DFT results

r2SCAN meta-GGA run on AgCaSbO4 (space group #82) finished: volume = 19.4 Å³/atom
r2SCAN meta-GGA run on CsRbHgGeSe4 (space group #82) finished: volume = 33.8 Å³/atom
r2SCAN meta-GGA run on rhombohedral KNbO3 (space group #160) finished: volume = 13.0 Å³/atom; vs experiment: KNbO3 (P4mm): volume 12.98 Å³/atom (diffraction)
r2SCAN meta-GGA run on Ga6AlAsSb6 (space group #44) finished: volume = 27.9 Å³/atom
r2SCAN+D3(BJ) run on MgCdZnSe3 (space group #8) finished: volume = 25.4 Å³/atom
r2SCAN meta-GGA run on ordered MgSn0.5Si0.5N2 (space group #121), -1.5% [100] uniaxial strain finished: volume = 12.0 Å³/atom
HSE06 hybrid DFT run on Cs2PbF6 (space group #164), external pressure of 6 GPa finished: volume = 17.3 Å³/atom
HSE06 hybrid DFT run on AcAg2BSe2S2 (space group C2) finished: volume = 21.6 Å³/atom
r2SCAN+D3(BJ) run on Pd3Pt3Ag2 (space group #10) finished: volume = 15.2 Å³/atom
DFT (PBEsol) run on Al2O3 (space group R3m) finished: volume = 9.1 Å³/atom; vs experiment: Al2O3 (R-3c): volume 8.47 Å³/atom (diffraction)
HSE06 hybrid DFT run on YPdAg4 (space group #160) finished: volume = 19.2 Å³/atom
DFT (PBEsol) run on LiCaN (space group #131) finished: volume = 15.1 Å³/atom
DFT (PBEsol) run on TiTaWAl (space group #99) finished: volume = 16.1 Å³/atom
r2SCAN+rVV10 run on SrNiAuZn (space group #160) finished: volume = 21.1 Å³/atom
PET-OMat-S (machine-learned potential) run on Y3Ru2Cd (space group #123) finished: volume = 22.2 Å³/atom
WC run on SnPbGe3Si3 (space group #6), +1.6% isotropic strain within the (001) plane finished: volume = 25.6 Å³/atom